DFT results

crystal; symmetry; system; experiment; theory; remark; result
zinc-blende ZnS; F-43m; -; density 4.102 g/cm³ (β, cubic), a = 5.42 Å (β); r²SCAN; -; "crystal density 4.140 g/cm^3; nearest-neighbor distance averaged over all atoms 2.333 angstrom; lattice parameter along the a axis 5.387 angstrom; minimum pair distance r_min around Zn sites 2.333 angstrom"
V3Mn4Ga; R-3m; -; -; r²SCAN; doubtful; "crystal density 6.730 g/cm^3; nearest-neighbor distance averaged over all atoms 2.575 angstrom; lattice parameter along the a axis 4.254 angstrom; length of lattice vector c 20.89 angstrom; mean distance d_avg of the 14 nearest atoms from the Ga site 2.777 angstrom"
monoclinic Na2SiS3; C2/m; -; -; HSE06; -; "crystal density 2.064 g/cm^3; nearest-neighbor distance averaged over all atoms 2.355 angstrom; lattice parameter along the a axis 12.34 angstrom; unit cell dimension b 6.405 angstrom; length of lattice vector c 8.549 angstrom; angle β between the conventional lattice vectors a and c 125.8 °"
orthorhombic SrPdIn; Pnma; -; -; GGA-PBEsol; -; "crystal density 7.100 g/cm^3; nearest-neighbor distance averaged over all atoms 2.922 angstrom; lattice parameter along the a axis 7.523 angstrom; unit cell dimension b 4.532 angstrom; length of lattice vector c 8.475 angstrom; mean distance d_avg of the 9 nearest atoms from the Pd site 3.038 angstrom"
rhombohedral ZrSn5N8; R-3m; -; -; r²SCAN; -; "crystal density 7.083 g/cm^3; nearest-neighbor distance averaged over all atoms 2.120 angstrom; lattice parameter along the a axis 6.438 angstrom; length of lattice vector c 15.61 angstrom; mean distance d_avg of the 6 nearest atoms from the Zr site 2.201 angstrom"
monoclinic ZrGe3O8; C2/m; -; -; r²SCAN; -; "crystal density 5.931 g/cm^3; nearest-neighbor distance averaged over all atoms 1.910 angstrom; lattice parameter along the a axis 8.976 angstrom; unit cell dimension b 6.009 angstrom; length of lattice vector c 4.539 angstrom; angle β between the conventional lattice vectors a and c 91.33 °"
tetragonal Ru5Co3PtNi; P4mm; -; -; GGA-PBEsol; -; "crystal density 12.65 g/cm^3; nearest-neighbor distance averaged over all atoms 2.541 angstrom; lattice parameter along the a axis 2.597 angstrom; length of lattice vector c 18.20 angstrom; mean first-shell distance ⟨R⟩ for the Ru site 2.648 angstrom"
rhombohedral WPt2Al4; R-3m; -; -; r²SCAN; -; "crystal density 10.35 g/cm^3; nearest-neighbor distance averaged over all atoms 2.541 angstrom; lattice parameter along the a axis 4.280 angstrom; length of lattice vector c 20.69 angstrom; mean distance d_avg of the 14 nearest atoms from the W site 2.823 angstrom"
rhombohedral TiRhCoGe; R3m; -; -; GGA-PBEsol; -; "crystal density 8.939 g/cm^3; nearest-neighbor distance averaged over all atoms 2.553 angstrom; lattice parameter along the a axis 4.207 angstrom; length of lattice vector c 10.27 angstrom; mean distance d_avg of the 8 nearest atoms from the Ge site 2.573 angstrom"
trigonal Mn2GeBr6; P-31c; -; -; r²SCAN+rVV10; -; "crystal density 4.449 g/cm^3; nearest-neighbor distance averaged over all atoms 2.702 angstrom; lattice parameter along the a axis 6.756 angstrom; length of lattice vector c 12.50 angstrom"
rhombohedral Cd5SSe3Te; R3m; -; -; r²SCAN; -; "crystal density 6.784 g/cm^3; nearest-neighbor distance averaged over all atoms 2.837 angstrom; lattice parameter along the a axis 4.036 angstrom; length of lattice vector c 49.89 angstrom; mean distance d_avg of the 6 nearest atoms from the Cd site 2.865 angstrom"
monoclinic VTeS; P2/m; spins alternating (001) planes; -; r²SCAN+D3(BJ); -; "crystal density 5.438 g/cm^3; nearest-neighbor distance averaged over all atoms 2.469 angstrom"
rhombohedral MgHg2ZnTe4; R3m; -; -; GGA-PBEsol; -; "crystal density 6.370 g/cm^3; nearest-neighbor distance averaged over all atoms 2.742 angstrom; lattice parameter along the a axis 4.519 angstrom; length of lattice vector c 88.55 angstrom; mean distance d_avg of the 4 nearest atoms from the Hg site 2.801 angstrom"
orthorhombic TiPtO4; Immm; -; -; GGA-PBEsol; -; "crystal density 7.997 g/cm^3; nearest-neighbor distance averaged over all atoms 1.952 angstrom; lattice parameter along the a axis 6.466 angstrom; unit cell dimension b 6.469 angstrom; length of lattice vector c 12.19 angstrom"
tetragonal Li2ZnSiTe4; I-4; -; -; GGA-PBEsol; -; "crystal density 4.477 g/cm^3; nearest-neighbor distance averaged over all atoms 2.590 angstrom; lattice parameter along the a axis 6.337 angstrom; length of lattice vector c 11.41 angstrom; mean distance d_avg of the 4 nearest atoms from the Li site 2.749 angstrom"
monoclinic Au6Sn5; C2/c; -; -; GGA-PBEsol; -; "crystal density 12.14 g/cm^3; nearest-neighbor distance averaged over all atoms 2.776 angstrom; lattice parameter along the a axis 11.96 angstrom; unit cell dimension b 7.705 angstrom; length of lattice vector c 10.67 angstrom; angle β between the conventional lattice vectors a and c 98.86 °"
tetragonal Fe2TeSe6; P4_2/mnm; -; -; r²SCAN; -; "crystal density 5.646 g/cm^3; nearest-neighbor distance averaged over all atoms 2.435 angstrom; lattice parameter along the a axis 6.010 angstrom; length of lattice vector c 11.61 angstrom; mean distance d_avg of the 3 nearest atoms from the Se site 2.562 angstrom"
orthorhombic MoRu3; Pmm2; -; -; r²SCAN; -; "crystal density 11.80 g/cm^3; nearest-neighbor distance averaged over all atoms 2.676 angstrom; lattice parameter along the a axis 2.750 angstrom; unit cell dimension b 4.332 angstrom; length of lattice vector c 4.717 angstrom; mean distance d_avg of the 12 nearest atoms from the Mo site 2.711 angstrom"
monoclinic C14H8Se2; P2_1/c; -; a = 12.037, b = 6.025, c = 8.42 Å (on the paper's own axes); r²SCAN+D3(BJ); -; "crystal density 2.013 g/cm^3; nearest-neighbor distance averaged over all atoms 1.226 angstrom; lattice parameter along the a axis 11.84 angstrom; unit cell dimension b 6.009 angstrom; length of lattice vector c 8.149 angstrom; angle β between the conventional lattice vectors a and c 108.0 °"
monoclinic BaSbO3; C2/m; -; -; HSE06; -; "crystal density 6.735 g/cm^3; nearest-neighbor distance averaged over all atoms 2.187 angstrom; lattice parameter along the a axis 10.36 angstrom; unit cell dimension b 5.976 angstrom; length of lattice vector c 5.999 angstrom; angle β between the conventional lattice vectors a and c 125.3 °"
Ag2HfWO6; Fm-3m; -; -; HSE06; -; "crystal density 8.926 g/cm^3; lattice parameter along the a axis 7.945 angstrom"
Y2TiMoCSi2; P1; -; -; r²SCAN; -; "crystal density 5.161 g/cm^3; nearest-neighbor distance averaged over all atoms 2.309 angstrom; lattice parameter along the a axis 7.161 angstrom; unit cell dimension b 8.022 angstrom; length of lattice vector c 8.050 angstrom"
monoclinic SnBiSbTe4; P2_1/m; -; -; r²SCAN+rVV10; -; "crystal density 6.792 g/cm^3; nearest-neighbor distance averaged over all atoms 3.044 angstrom; lattice parameter along the a axis 7.591 angstrom; unit cell dimension b 4.379 angstrom; length of lattice vector c 14.34 angstrom; angle β between the conventional lattice vectors a and c 100.1 °"
orthorhombic MgCuSn2; Cmcm; -; -; r²SCAN; -; "crystal density 6.348 g/cm^3; nearest-neighbor distance averaged over all atoms 2.794 angstrom; lattice parameter along the a axis 4.082 angstrom; unit cell dimension b 10.35 angstrom; length of lattice vector c 8.053 angstrom; mean distance d_avg of the 9 nearest atoms from the Cu site 2.839 angstrom"